We ran GGA-PBEsol on D022-type trinickel aluminide and found that its V/N is 10.9 Å3/atom.
When ordered In<sub>0.2</sub>Ga<sub>0.4</sub>Al<sub>0.4</sub>P [I-4m2, No. 119] is calculated with GFN1-xTB (tight binding), the V/N is 22.7 Å3/atom.
We ran MACE-MPA-0 (machine-learned potential) on AgPtTi [P4/nmm, No. 129] and found that its V/N is 16.6 Å3/atom.
We ran GGA-PBEsol on PbCd<sub>4</sub>S<sub>3</sub>Te<sub>2</sub> [R3m, No. 160] and found that its V/N is 30.3 Å3/atom.
When T′-lanthanum cuprate (-2.25% biaxial strain in the (100) plane) is calculated with r2SCAN+SOC (remark: doubtful: the cell isn't fully relaxed), the V/N is 14.0 Å3/atom. As measured, unstrained La2CuO4 (Cmce) has a volume of 13.58 Å³/atom (diffraction).
When In<sub>4</sub>ZrY [F-43m, No. 216] is calculated with GGA-PBEsol, the V/N is 22.9 Å3/atom.
We ran GGA-PBEsol on ordered SrTe<sub>0.2</sub>Se<sub>0.8</sub> [I4/mmm, No. 139] (at 1 GPa) and found that its V/N is 30.4 Å3/atom.
When MoBiN<sub>3</sub> [Cmcm, No. 63] is calculated with SevenNet-l3i5 (machine-learned potential), the V/N is 15.3 Å3/atom.
When rubidium hexabromostannate [I4/m, No. 87] is calculated with DFT-LDA, the V/N is 30.9 Å3/atom.
When Pb<sub>3</sub>S<sub>2</sub>I<sub>2</sub> [C2/m, No. 12] is calculated with PET-MAD-S 1.6 (machine-learned potential), the V/N is 35.8 Å3/atom.
When ScCsTe<sub>2</sub> [R-3m, No. 166] is calculated with PET-MAD-S 1.6 (machine-learned potential), the V/N is 36.1 Å3/atom.
We ran OFR2 on HfNbCN [Pmma] and found that its V/N is 11.4 Å3/atom.
When TiWCoCu [Pmmm] (+2% uniaxial strain along [001]) is calculated with optB88-vdW, the V/N is 13.5 Å3/atom.
We ran OFR2 on ordered Mg<sub>0.75</sub>Cd<sub>0.25</sub>Te [P-43m, No. 215] (-0.5% uniaxial strain along [111]) and found that its V/N is 33.1 Å3/atom.
When Cd<sub>5</sub>MgS<sub>4</sub>TeSe [Cm, No. 8] is calculated with HSE06 hybrid DFT, the V/N is 27.1 Å3/atom.
When In<sub>2</sub>V<sub>3</sub>TaC<sub>2</sub> [P3m1, No. 156] is calculated with optB88-vdW, the V/N is 14.2 Å3/atom.
When Ge5SSeTe3 [Cm] (+2% biaxial strain in the (001) plane) is calculated with r2SCAN-L, the V/N is 27.1 Å3/atom.
When NaMg2InSe2S2 [Fmm2] is calculated with GGA-PBEsol, the V/N is 26.1 Å3/atom.
We ran optPBE-vdW on Bi<sub>2</sub>CuRuO<sub>6</sub> [R3, No. 146] (at 6 GPa) (remark: not the ground state) and found that its V/N is 12.4 Å3/atom.
We ran r2SCAN+rVV10 on ordered HfSi<sub>0.75</sub>Ge<sub>0.25</sub>S [I-42m, No. 121] and found that its V/N is 16.7 Å3/atom.
When NiMn<sub>2</sub>Cr [P4/mmm, No. 123] (-0.75% uniaxial strain along [100]) is calculated with optPBE-vdW (remark: doubtful), the V/N is 12.0 Å3/atom.
When wurtz-kesterite copper zinc silicon sulfide (-1.2% biaxial strain in the (100) plane) is calculated with r2SCAN meta-GGA, the V/N is 17.7 Å3/atom. Experimentally, unstrained Cu2ZnSiS4 (Pmn21) has a volume of 18.26 Å³/atom (296 K, diffraction).
When Ga3P2N [P3m1] is calculated with PBEsol+D3(BJ), the V/N is 16.7 Å3/atom.
When Ag4Au4Ge [I4/mmm] is calculated with GGA-PBEsol, the V/N is 16.8 Å3/atom.
When Zn<sub>3</sub>BN<sub>3</sub> [P4/mmm, No. 123] is calculated with DFT-LDA, the V/N is 10.0 Å3/atom.
When MnFe2Si [Fm-3m] (-0.75% uniaxial strain along [001]) is calculated with GGA-PBEsol, the V/N is 10.5 Å3/atom. As measured, unstrained MnFe2Si (Fm-3m) has a volume of 10.92 Å³/atom (diffraction).
We ran SevenNet-0 (machine-learned potential) on ordered In<sub>0.5</sub>Al<sub>0.5</sub>N [R3m, No. 160] and found that its V/N is 13.3 Å3/atom.
We ran DFT-LDA on wurtzite-derived Zn<sub>2</sub>PN<sub>3</sub> and found that its V/N is 10.1 Å3/atom.
We ran PET-MAD-S 1.6 (machine-learned potential) on Zn<sub>6</sub>AuPdIr<sub>4</sub> [I4/mmm, No. 139] and found that its V/N is 13.9 Å3/atom.
We ran optB88-vdW on Ba2Mg2SeS3 [Pmm2] and found that its V/N is 26.5 Å3/atom.
When In2Ga4AsP3BiSb [C2] is calculated with optB88-vdW, the V/N is 26.8 Å3/atom.
When NiRu [R-3m, No. 166] is calculated with r2SCAN meta-GGA, the V/N is 12.2 Å3/atom.